First-principles data

We ran DFT (r2SCAN) on monoclinic Ba2ZnGe2 (space group C2/m, monoclinic) and found that its volume per atom is 30 Å3/atom. We ran DFT (r2SCAN) on monoclinic MoRh6Pt2 (space group C2/m, monoclinic) and found that its volume per atom is 14 Å3/atom. In experiments on Na5SiAs3 (P21/c), the volume is 23.03 Å³/atom (diffraction). When monoclinic Na5SiAs3 (space group P21/c, monoclinic) is calculated with DFT (r2SCAN), the volume per atom is 23 Å3/atom. We ran r²SCAN+rVV10 on monoclinic Tl3YBi2Te6 (space group C2/m, monoclinic) and found that its volume per atom is 35 Å3/atom. When rhombohedral K6PdAs2 (space group R-3m, rhombohedral) is calculated with r²SCAN+rVV10, the volume per atom is 31 Å3/atom. When tetragonal LaScZn (space group P4/nmm, tetragonal) is calculated with DFT (r2SCAN), the volume per atom is 26 Å3/atom. We ran DFT (r2SCAN) on tetragonal V5CrGa2 (space group I4/mmm, tetragonal) and found that its volume per atom is 13 Å3/atom. When monoclinic Ru2Ir3 (space group C2/c, monoclinic) is calculated with DFT (r2SCAN), the volume per atom is 14 Å3/atom. When Mg2ScNbN4 (space group P2/m) is calculated with DFT (r2SCAN), the volume per atom is 11 Å3/atom. When orthorhombic Zr2NiN (space group Cmcm, orthorhombic) is calculated with DFT (r2SCAN), the volume per atom is 14 Å3/atom. When monoclinic Ba3MgSn (space group P21/c, monoclinic) is calculated with DFT (r2SCAN), the volume per atom is 43 Å3/atom. We ran DFT (r2SCAN) on La6IrIn2 (space group P-62m) and found that its volume per atom is 32 Å3/atom. In the lab, Cu2O(SO4) (C2/m) shows a volume of 11.94 Å³/atom (diffraction). When Cu2O(SO4) (space group C2/m) is calculated with DFT (r2SCAN), the volume per atom is 12 Å3/atom. We ran DFT (r2SCAN) on LaNiRhSnP (space group P4/nmm) and found that its volume per atom is 18 Å3/atom. We ran DFT (r2SCAN) on cubic K2CdZnF6 (space group Fm-3m, cubic) and found that its volume per atom is 15 Å3/atom. We ran DFT (r2SCAN) on cubic MgIr7 (space group Fm-3m, cubic) and found that its volume per atom is 14 Å3/atom. We ran DFT (r2SCAN) on monoclinic Y2Ga3Si2 (space group C2/m, monoclinic) and found that its volume per atom is 19 Å3/atom. We ran DFT (r2SCAN) on tetragonal LaPtIn3 (space group I4mm, tetragonal) and found that its volume per atom is 25 Å3/atom. We ran DFT (r2SCAN) on tetragonal Fe5Ni4 (space group I4/mmm, tetragonal) and found that its volume per atom is 11 Å3/atom. When tetragonal BaIr2Zn2 (space group I4/mmm, tetragonal) is calculated with DFT (r2SCAN), the volume per atom is 20 Å3/atom. When orthorhombic CsRb2AuO2 (space group Pnma, orthorhombic) is calculated with r²SCAN+rVV10, the volume per atom is 25 Å3/atom. We ran r²SCAN+rVV10 on monoclinic Na2CeSb2S6 (space group C2/m, monoclinic) and found that its volume per atom is 25 Å3/atom. When ScCu2Zn2 (space group P21/m) is calculated with DFT (r2SCAN), the volume per atom is 15 Å3/atom. We ran r²SCAN+rVV10 on Tl2PaU2Se6 (space group C2/m) and found that its volume per atom is 32 Å3/atom. We ran DFT (r2SCAN) on monoclinic Ba3Ge4Si2 (space group C2/m, monoclinic) and found that its volume per atom is 28 Å3/atom. When AcMgIO6 (space group P312) is calculated with DFT (r2SCAN), the volume per atom is 14 Å3/atom. When monoclinic ZrNb5Ru6 (space group P2/m, monoclinic) is calculated with DFT (r2SCAN), the volume per atom is 16 Å3/atom. When cubic Y4RuAl12 (space group Im-3m, cubic) is calculated with DFT (r2SCAN), the volume per atom is 19 Å3/atom. When tetragonal Nb3WMo4 (space group P4/mmm, tetragonal) is calculated with DFT (r2SCAN), the volume per atom is 16 Å3/atom. We ran r²SCAN+rVV10 on monoclinic Sn4AsTeSe2 (space group P2/m, monoclinic) and found that its volume per atom is 27 Å3/atom. When Pd8SiTe2 (space group C2/m) is calculated with DFT (r2SCAN), the volume per atom is 16 Å3/atom. We ran DFT (r2SCAN) on triclinic NbVAu (space group P-1, triclinic) and found that its volume per atom is 16 Å3/atom.